Simulation summary

[DFT (r2SCAN)] Al3Pt5 (space group Cmmm): calculated energy gap = 0.00 eV
[DFT (PBEsol)] lakargiite (CaO3Zr): formation energy per atom = -3.38 eV atom⁻¹ [experimental value: formation enthalpy = -1765.2 kJ/mol (298 K)]
[MACE-MPA-0 (machine-learned potential)] Sc2NO (space group R-3m): lowest optical-branch frequency at the BZ center (negative for an imaginary mode) = 196.1 cm⁻¹
[DFT (r2SCAN)] In6NP5 (space group Pmm2): volume = 23.8 Å3/atom
[r2SCAN+rVV10] F2LiMn3S4 (space group P-3m1), [11-20] axis strained uniaxially by +1%: average strain perpendicular to the loading direction = -0.332 %
[DFT (LDA)] Ge2Nb2TaTi (space group P4mm): volume = 16.4 Å3/atom
[HSE12] AsCdLi (space group P6_3mc): calculated minimum vertical band gap = 0.692 eV
[DFT (r2SCAN)] Zr4AsN2S (space group P-6m2): formation energy per atom = -1.69 eV atom⁻¹
[DFT (r2SCAN)] GeSn3V4Zr4 (space group I4mm): formation energy per atom = -0.44 eV atom⁻¹
[DFT (r2SCAN)] N6Nb5Ta (space group P-62m): lattice parameter a = 5.138 angstrom, lattice parameter c = 5.588 angstrom, ρ = 9.481 g cm⁻³, mean nearest-neighbour (NN) spacing = 2.201 angstrom
[PBEsol on HSE06 bands + spin-orbit coupling] InS (space group Pnnm), -3.6% (100) biaxial strain: orientation-averaged electron mobility at 300 K = 58.65 cm2/V·s, average in-plane electron mobility at 300 K (strain plane) = 78.27 cm2/V·s, electron drift mobility at 300 K, perpendicular to the strain plane = 19.40 cm2/V·s, hole mobility at 300 K averaged over x, y and z = 27.55 cm2/V·s, μh (strain-plane average, 300 K) = 19.82 cm2/V·s, hole mobility μh normal to the plane of strain at 300 K = 43.01 cm2/V·s [experimental value: unstrained InS (Pnnm): electron mobility = 50 cm²/(V s) (single crystal, 295 K, Hall mobility, Hall effect)]
[DFT (PBEsol)] Co3MnNi (space group Cm) (remark: doubtful): average DOS within approximately ±0.4 eV of the Fermi level = 1.346 states/eV per atom, spin polarization near the Fermi level = -33.95 %, largest local spin magnetic moment μ_spin = 1.841 μ_B, mixing energy relative to MnNi4 and MnCo4 in the I4/m structure = 11.52 meV per atom, Hill-averaged Poisson ratio = 0.277, longitudinal acoustic velocity (polycrystalline average) = 6.607 km/s
[MACE-MPA-0 (machine-learned potential)] CaFe2Al3 (space group P4/mmm): lowest optical-branch frequency at the BZ center (negative for an imaginary mode) = 123.0 cm⁻¹
[DFT (r2SCAN)] BiCu2In4SbTe4 (space group C222): volume = 32.5 Å3/atom
[DFT (PBEsol)] ZrInSb2 (space group Amm2): bulk modulus B0 = 80 GPa
[DFT (r2SCAN)] Ag2Se2Sr (space group P-3m1): θD from elastic constants = 199.3 K